{"compound": "HfTaSeTe3", "space_group": "Pm, No. 6", "system": "under biaxial strain of +2% in the (001) plane", "method": "N12", "DOS within ~0.2 eV of EF [states/eV per atom]": 0.499}
{"compound": "SnC2N4", "space_group": "Pn-3m, No. 224", "method": "DFT (r2SCAN)", "CBM effective mass [m_e]": 1.15}
{"compound": "Sc2Ga4AlInO12", "space_group": "C2, No. 5", "method": "optB86b-vdW", "CBM effective mass [m_e]": 0.34}
{"compound": "ScPt2Ga7", "space_group": "I4/mmm", "system": "+1.2% biaxial strain in the (110) plane", "method": "DFT-PBEsol", "DOS within ~0.2 eV of EF [states/eV per atom]": 0.273, "mean in-plane normal stress in the tension-positive convention [GPa]": 1.748}
{"compound": "cubic perovskite CaVO3", "method": "DFT-PBEsol", "remark": "doubtful", "E_f [eV/atom]": -2.82}
{"compound": "PtCo4Ni", "space_group": "P3m1, No. 156", "method": "DFT (LDA)", "E_f [eV/atom]": 0.06}
{"compound": "NbPt", "space_group": "P2/m, No. 10", "method": "DFT (r2SCAN)", "lattice parameter along the a axis [Å]": 5.005, "cell length b [Å]": 2.796, "c-axis lattice parameter [Å]": 7.098, "crystal density [g/cm³]": 14.77, "average nearest-neighbour interatomic distance [Å]": 2.796, "β (conventional cell) [°]": 102.0}
{"compound": "Y3GaO6", "space_group": "Cmc21", "system": "+2% biaxial strain in the (001) plane", "method": "DFT (r2SCAN)", "remark": "doubtful", "harmonic average of the effective mass of holes over crystal directions [m_e]": 1.743}
{"compound": "NiPt5", "space_group": "P4/mmm", "method": "EAM (force field)", "cell volume per atom [Å^3/atom]": 14.3}
{"compound": "U2PN2", "space_group": "I4/mmm, No. 139", "method": "hybrid DFT (HSE06)", "DOS within ~0.2 eV of EF [states/eV per atom]": 0.378, "spin polarization near the Fermi level [%]": 95.15}
{"compound": "TaCrW2C3", "space_group": "R3m, No. 160", "system": "at 9 GPa", "method": "DFT-PBEsol", "cell volume per atom [Å^3/atom]": 10.5}
{"compound": "LiYO2", "space_group": "P4/nmm, No. 129", "system": "in the LiBiO2 lattice", "method": "HSE06+BSE", "reflectance at 589 nm [%]": 10.53, "index of refraction n for 589 nm light": 1.961}
{"compound": "γ-Ni2SiO4", "method": "DFT (r2SCAN)", "cell volume per atom [Å^3/atom]": 9.3, "experiment": "volume = 9.30 Å³/atom (293 K, diffraction)"}
{"compound": "KYHfTiO6", "space_group": "F-43m, No. 216", "system": "in the KLaHfTiO6 lattice", "method": "DFT (r2SCAN)", "remark": "doubtful", "harmonic average of the effective mass of holes over crystal directions [m_e]": 1.250}
{"compound": "MgGeP2", "space_group": "I-42d, No. 122", "method": "MS1", "E_f [eV/atom]": -0.39}
{"compound": "GaAl4As4Sb", "space_group": "Imm2, No. 44", "system": "under biaxial strain of -0.75% in the (001) plane", "method": "MACE-MPA-0 (machine-learned potential)", "cell volume per atom [Å^3/atom]": 24.3}